Computed values

* HfSe2 (P63/mmc), sheet, 3 layers: PBE electron affinity (EA) 5.6 eV
* C₃Si (P3m1, trigonal), As_Si, sublattice concentration 1/9: vdW-DF2 calculated maximum gap around the Fermi energy 1.719 eV, calculated energy gap between occupied and unoccupied states 0.000 eV
* YSc4N5 (C2/m), (100) surface, 9.4 Å film: HSE06 E_vac − E_VBM 4.2 eV
* orthorhombic indium vanadate, Sn_In, x_Sn = 16.7%: PBE maximum spin magnetic moment on a single atom 0.240 μB
* barium orthostannate, (001) slab, t ≈ 13 Å, outermost Ba atoms replaced with Pb: rev-vdW-DF2 calculated band-gap energy 2.3 eV
* (100) MnP-type molybdenum monoarsenide surface, 9.1 Å thin film: PBE surface formation energy 2.0 J m-2
* ZrSnO4 (I41/amd): PBE mean atomic volume 14 Å3/atom
* C15 CaAl2 (Fd-3m), neutral Ca vacancy, 24-atom cell: PBEsol N(E) within ~0.4 eV of E_F 0.542 states/eV per atom
* titanium carbide (Ti₈C₅) (R3̄m, rhombohedral), neutral Vac_C (site 1 of 3), Ti-rich limit, 26-atom supercell: r2SCAN+D3(BJ) ΔE_f 0.9 eV
* (112̄0) Hf₂TiCN₂ surface (P3m1, trigonal), 9.5 Å thin film: rev-vdW-DF2 N(E) within ~0.2 eV of E_F 0.391 states/eV per atom
* Ca₂ZnCoSi₄O₁₂ (C2, monoclinic): PBEsol E_f -2.6 eV per atom
* InGaS2 (P3m1), sheet, 2 layers: PBE+D3(BJ) cleavage energy E_cl 0.3 J m-2
* K5Ca2Bi3 (I4/mmm): PBE minimum optical phonon frequency ω_min at the Γ point (imaginary modes negative) 30.15 cm-1
* FePt2Ni (P4/mmm): LDA N(E) within ~0.2 eV of E_F 1.193 states/eV per atom, Fermi velocity averaged over the Fermi surface 3.231 10⁵ m/s, spin polarization near the Fermi level -37.69 %, maximum spin magnetic moment on a single atom 2.892 μB
* LaGdH6 (R-3m), neutral Gd vacancy, 32-atom cell: PBE total magnetic moment per cell 20.58 μB, maximum spin magnetic moment on a single atom 6.767 μB
* calcium mercury fluoride (CaHgF₄) (Cmmm, orthorhombic), (010) slab, 11.1 Å thin film: HSE06@PBE calculated band-gap energy 3.8 eV
* WSSe (P3̄m1, trigonal): r2SCAN calculated E_g (direct) 1.769 eV [observed: WSSe (alloy, P63/mmc): optical gap 1.77 eV (1 layer, micro-photoluminescence peak)]
* zinc tin sulfide (ZnSnS₃) (R3c, rhombohedral), neutral Zn_Sn, 30 atoms/cell: PW91 (remark: doubtful: the moment doesn't fit the electron count, so bands are partly filled on this k-mesh) total magnetic moment per cell 1.657 μB, maximum spin magnetic moment on a single atom 0.117 μB
* TiSiC₂ (R3m, rhombohedral), neutral Vac_Ti, 28-atom cell, chemical potentials of the pure elements: MACE-MPA-0 (machine-learned potential) ΔE_f 5.3 eV
* (110) intermetallic Fe₂CoNi surface (P4/mmm, tetragonal), 6.1 Å thin film: r2SCAN (remark: doubtful: it includes the strain energy of another functional's geometry) surface formation energy 2.1 J m-2
* (001) Ta₄InTe₄Se₄ surface (F4̄3m, cubic), 16.8 Å thin film: LDA (remark: doubtful: it includes the strain energy of another functional's geometry) surface formation energy 0.4 J m-2
* (112̄0) ordered CdSe₀.₅Te₀.₅ surface (P3m1, trigonal), 4.5 Å thin film: PBE E_vac − E_VBM 5.7 eV
* (101̄0) In₆SbAs₂P₃ surface (P31m, trigonal), 6.5 Å thin film: revPBE+D3(BJ) calculated band-gap energy 1.0 eV
* Zr2Ni2In (P4/mbm), (100) surface, 10.7 Å film: PBEsol N(E) within ~0.2 eV of E_F 0.916 states/eV per atom